Simulation summary

compound & space group & case & experimental value & functional & remark & result \\
\hline
SiO2 & I41/amd & (100) surface, 5.3 Å film & bulk SiO2 (P42/mnm): optical gap = 8.75 eV (single crystal, 290 K, optical absorption threshold) & GGA-PBEsol & - & calculated minimum direct energy gap 4.125 eV \\
Pb5S4Se & Immm & (010) slab, 8.9 Å film & - & GGA-PBEsol & - & IP 4.43 eV \\
IGZO (InGaZnO4) & R3m & (11-20) slab, 8.2 Å film & - & HSE06+D3(BJ) & - & IP 7.12 eV \\
Na2TaNbO6 & R3 & Zn substituting for Na (ZnNa) (site 2 of 2), 1 in 6 & - & GGA-PBE & doubtful & total magnetization of the cell 0.246 Bohr magnetons; max. atomic spin moment m_s 0.074 Bohr magnetons \\
MgYAg & P31m & Au substituting for Ag (9-fold site), 1 in 9 & - & GGA-PBEsol & - & energy of substitution -1.26 eV \\
Ca4Te3Se & Pm-3m & - & - & GGA-PBEsol & - & static dielectric constant 14.6 \\
Sc2VN3 & P-3m1 & - & - & GGA-PBE & doubtful: it includes the strain energy of another functional's geometry & ΔH_f -1.58 eV atom⁻¹ \\
MnZnSe2 & P3m1 & (11-20) slab, 6.1 Å film & - & LDA & - & IP 5.04 eV \\
Zn2SeTe & P3m1 & (11-20) surface, 6.2 Å film & - & GGA-PBEsol & - & electron affinity 3.53 eV \\
HgMg4ZnS4Se2 & Cm & - & - & r²SCAN & - & unit-cell parameter a 21.25 Å; lattice parameter b 4.067 Å; c-axis lattice parameter 6.604 Å \\
alpha-iron & - & (001) slab, 10.1 Å film & - & GGA-PBE & - & D(E) averaged from about 0.2 eV below to about 0.2 eV above E_F 1.176 states/eV per atom; spin polarization near E_F -8.66 %; max. atomic spin moment m_s 2.891 Bohr magnetons \\
AgCu2Al3O6 & C2/m & (100) slab, 6.5 Å film & - & GGA-PBEsol & - & IP 5.57 eV \\
A7 antimony & - & (10-11) slab, 14.4 Å film & Sb (R-3m): work function = 4.56 eV (mean of literature values, surface cleanliness less certain) & GGA-PBE & - & E_vac − E_F 4.47 eV \\
TaNbC2 & P-6m2 & (11-20) slab, 4.7 Å film & - & GGA-PBE & - & calculated energy gap 0.00 eV \\
Ta3CN2 & Amm2 & - & - & PW91 & - & calculated energy gap 0.00 eV \\
Mg5S3Se2 & Cm & (010) slab, 8.2 Å film & - & HSE06 & - & electron affinity 2.95 eV \\